Calculated properties

When Ba2ZnN2 (I4/mmm) is calculated with DFT-PBE, the calculated least direct gap is 0.61 eV.
Experimentally, Sr2MgMoO6 (I4/m) has a band gap of 2.7 eV (powder, diffuse reflectance). When strontium magnesium molybdate (C2/m) is calculated with DFT-PBE, the calculated least direct gap is 2.22 eV.
Measurements on Rb2Au2P2Se6 (C2/m) find a band gap of 1.95 eV (powder, 295 K, diffuse reflectance absorption edge). When Rb2Au2P2Se6 (C2/m) is calculated with DFT-HSE06, the calculated least direct gap is 1.82 eV.
We ran DFT-HSE06 on SrMg(CO3)2 (R32) and found that its calculated least direct gap is 6.96 eV and its density is 3.30 g/cm³.